Computed values

At the DFT (PBEsol) level, AlCuAgCo (space group I-4m2) ((001) in-plane biaxial strain of -1%) shows a mean atomic volume of 13 Å^3/atom.
At the MACE-MPA-0+D3(BJ) (machine-learned potential) level, B3N2P (space group Cm) (ε_[010] = -1.2%, uniaxial) (remark: doubtful: it relaxed to a cell whose proportions differ from the given one's by over 8%) shows a mean atomic volume of 7 Å^3/atom.
According to DFT (PBEsol), α-LiH2N (space group I-4) (-1.5% biaxial strain in the (110) plane) has a mean atomic volume of 8 Å^3/atom. As measured, unstrained LiH2N (I-4) has a volume of 8.15 Å³/atom (diffraction).
According to rigid-ion Morse (force field), Sn2AlLiO6 (space group Pmm2) has a mean atomic volume of 12 Å^3/atom.
According to DFT (r2SCAN), Ge2C3 (space group R-3m) has a mean atomic volume of 11 Å^3/atom.
According to PET-OMat-S+D3(BJ) (machine-learned potential), GeSi2O6 (space group C222) ((100) in-plane biaxial strain of +1.2%) has a mean atomic volume of 15 Å^3/atom.
According to DFT (PBEsol), Ni2CdO4 (space group Fd-3m) ((110) in-plane biaxial strain of +0.75%) has a mean atomic volume of 11 Å^3/atom.
According to DFT-LDA, Co2Mo (space group Fd-3m) (remark: doubtful) has a mean atomic volume of 11 Å^3/atom.
At the rev-vdW-DF2 level, ordered Si1.5Ge0.5C (space group P3m1) (P = 0.5 GPa) shows a mean atomic volume of 14 Å^3/atom.
According to PET-OMat-S (machine-learned potential), TiNbO4 (space group Cmmm) has a mean atomic volume of 12 Å^3/atom.
At the rev-vdW-DF2 level, TaBiSn2O6 (space group Pmm2) shows a mean atomic volume of 17 Å^3/atom.
At the rev-vdW-DF2 level, AlB3N2P2 (space group P3m1) shows a mean atomic volume of 14 Å^3/atom.
At the DFT (PBE) level, Nb2Ti2CN3 (space group Cmmm) (-0.75% uniaxial strain along [001]) shows a mean atomic volume of 10 Å^3/atom.
At the PET-OMat-S (machine-learned potential) level, tetragonal lead titanate (space group P4mm) ((110) in-plane biaxial strain of -1.5%) (remark: doubtful: it relaxed to a cell whose proportions differ from the given one's by over 8%) shows a mean atomic volume of 14 Å^3/atom. Measurements on unstrained PbTiO3 (P4mm) find a volume of 12.68 Å³/atom (298 K, diffraction).
At the DFT (PBE) level, PdSr2O3 (space group Immm) ((001) in-plane biaxial strain of +1.2%) shows a mean atomic volume of 16 Å^3/atom. Experimentally, unstrained PdSr2O3 (Immm) has a volume of 15.10 Å³/atom (diffraction).
According to SevenNet-l3i5 (machine-learned potential), Mn2YO4 (space group R-3m) has a mean atomic volume of 13 Å^3/atom.
According to PET-OMat-S (machine-learned potential), rocksalt hafnium nitride (space group Fm-3m) has a mean atomic volume of 12 Å^3/atom. When HfN (Fm-3m) is measured, the volume is 11.53 Å³/atom (diffraction).
At the DFT (PBEsol) level, Ga2InPSb2 (space group P3m1) shows a mean atomic volume of 28 Å^3/atom.
At the rev-vdW-DF2 level, boron nitride (space group Fmm2) (ε_[010] = -2%, uniaxial) shows a mean atomic volume of 9 Å^3/atom. Experiment gives unstrained BN (F-43m) a volume of 5.91 Å³/atom (diffraction).
According to PET-OMAD-S (machine-learned potential), CuLaSrO4 (space group Cmmm) ((001) in-plane biaxial strain of -1.6%) has a mean atomic volume of 13 Å^3/atom.
According to DFT (PBEsol), defect stannite ZnIn2Se4 (space group I-42m) has a mean atomic volume of 26 Å^3/atom. Measurements on ZnIn2Se4 (I-4) find a volume of 26.60 Å³/atom (diffraction).
At the GFN1-xTB (tight binding) level, rutile TiO2 (space group P42/mnm) shows a mean atomic volume of 9 Å^3/atom. As measured, it has a volume of 10.39 Å³/atom (300 K, diffraction).
According to AM05, Al6CoIr3 (space group P3m1) has a mean atomic volume of 15 Å^3/atom.
At the DFT (PBE) level, MnMgF4 (space group Cmmm) shows a mean atomic volume of 12 Å^3/atom.
According to PBE+D3(BJ), Ca2CdSnCl8 (space group P4mm) has a mean atomic volume of 27 Å^3/atom.
At the DFT-LDA level, In3GaSb2Bi2 (space group Cm) shows a mean atomic volume of 34 Å^3/atom.
At the PET-MAD-S 1.6 (machine-learned potential) level, cubic barium titanate ((111) in-plane biaxial strain of -3%) shows a mean atomic volume of 12 Å^3/atom. In the lab, unstrained BaTiO3 (Pm-3m) shows a volume of 12.89 Å³/atom (diffraction).
According to DFT (PBEsol), RbV2O5 (space group Pmmn) has a mean atomic volume of 15 Å^3/atom.
At the PET-OMat-S (machine-learned potential) level, Ti7NiSi8 (space group Cm) (at 4 GPa) shows a mean atomic volume of 14 Å^3/atom.
According to WC, ordered GaP0.6Sb0.4 (space group R3m) has a mean atomic volume of 24 Å^3/atom.
According to DFT (PBE), ordered Ga0.5Al0.5As (space group Pmc21) has a mean atomic volume of 24 Å^3/atom.
At the DFT (r2SCAN) level, HgSTe4 (space group Pmmn) shows a mean atomic volume of 33 Å^3/atom.